## SrLi2AsP (I4mm)
DFT (PBEsol) results
volume: 19 Å³ per atom

## calcium fluosilicate (CaSiF6) (R-3), uniaxially strained by -1% along [0001]
SevenNet-l3i5+D3(BJ) (machine-learned potential) results
volume: 13 Å³ per atom

## NbScSrBaO6 (R3)
hybrid DFT (HSE06) results
volume: 14 Å³ per atom

## NiAs-type scandium monotelluride (P63/mmc)
LAK results
volume: 27 Å³ per atom

## Sn3In3Au4Sb2 (R3m)
hybrid DFT (HSE06) results
volume: 25 Å³ per atom

## PtZrSi (Pnma), uniaxially strained by +2.4% along [100]
MACE-MPA-0 (machine-learned potential) results
volume: 17 Å³ per atom
experiment: unstrained PtZrSi (Pnma): volume = 16.17 Å³/atom (295 K, diffraction)

## Al4IrRh3 (P4/mmm), 5 GPa
hybrid DFT (HSE06) results
volume: 13 Å³ per atom

## Ni2PdLu3 (P4/mmm)
DFT (r2SCAN) results
volume: 18 Å³ per atom

## Li2TlCsBr4 (I-42m)
DFT (LDA) results
remark: doubtful
volume: 29 Å³ per atom

## Ga2In3BSb6 (P3m1), under biaxial strain of -1% in the (11-20) plane
DFT (r2SCAN) results
volume: 30 Å³ per atom

## Au2SrGeS2Se2 (P1)
hybrid DFT (HSE06) results
volume: 28 Å³ per atom

## BiScLa3Sb3 (Amm2)
PET-OMat-S (machine-learned potential) results
volume: 33 Å³ per atom

## PbH3BrClF (Pnma), 4 GPa
HSE06+D3(BJ) results
volume: 16 Å³ per atom

## SnSeO5 (C2/c)
DFT (r2SCAN) results
volume: 14 Å³ per atom

## AlBa2O4 (I4/mmm)
DFT (LDA) results
volume: 14 Å³ per atom

## Np2Te5 (P42/nmc), uniaxially strained by +0.5% along [110]
PET-OMat-S (machine-learned potential) results
volume: 30 Å³ per atom

## Zn7Ni (Fm-3m)
DFT (PBEsol) results
volume: 13 Å³ per atom

## Ni4Ta3 (I4/mmm), under biaxial strain of +1.6% in the (110) plane
DFT (PBEsol) results
volume: 14 Å³ per atom

## PbTeS4 (P2/m)
rev-vdW-DF2 results
volume: 24 Å³ per atom

## Y3Ni4Ge4 (Immm)
DFT (PBEsol) results
volume: 16 Å³ per atom

## PbAgCs2Br5Cl (I4mm)
DFT (PBEsol) results
volume: 34 Å³ per atom

## Cu2CaO3 (Pmmn), uniaxially strained by +3% along [100]
DFT (PBEsol) results
volume: 12 Å³ per atom

## Nb2V3Mo2 (R-3m)
DFT (PBEsol) results
volume: 15 Å³ per atom

## TiPrGe (P4/nmm), under biaxial strain of +0.8% in the (100) plane
DFT (PBEsol) results
volume: 21 Å³ per atom
experiment: unstrained TiPrGe (P4/nmm): volume = 22.24 Å³/atom (diffraction)